Pb3SnS4 (No. 166) by HISS → computed smallest direct gap 0.651 eV
GaNbF6 (No. 225) by evGW0@PBEsol → computed smallest direct gap 8.285 eV
Be2AsP7 (No. 1) by HSE06 → computed smallest direct gap 0.722 eV
LiAlSe2 (No. 164), lattice fixed to that of LiAlS2 by DD-r²SCANH → computed smallest direct gap 4.077 eV; vs observed: unstrained LiAlSe2 (Pna21): band gap = 3.6 eV (powder, optical band gap)
BeHg2Zn2Se5 (No. 119), [100] axis strained uniaxially by -2.4% by r²SCAN → computed smallest direct gap 0.751 eV
HfRuI6 (No. 162), under biaxial strain of +1.5% in the (0001) plane, other dimensions fixed by SCAN → computed smallest direct gap 1.690 eV
Sr2AlNbO6 (Fm-3m) by SOGGA → computed smallest direct gap 3.030 eV
Sc2O2Se (No. 164) by WC → computed smallest direct gap 2.000 eV
Te2Se (No. 160), (0001) biaxial strain, ε = -3% by rev-vdW-DF2 → computed smallest direct gap 0.686 eV
YScGa2N4 (No. 99) by HSE06 → computed smallest direct gap 1.554 eV
Ba2LuTaO6 (Fm-3m) by HSE06 → computed smallest direct gap 5.071 eV
MgIn2SeS3 (No. 1), [100] axis strained uniaxially by +3.6% by HSE06 → computed smallest direct gap 2.725 eV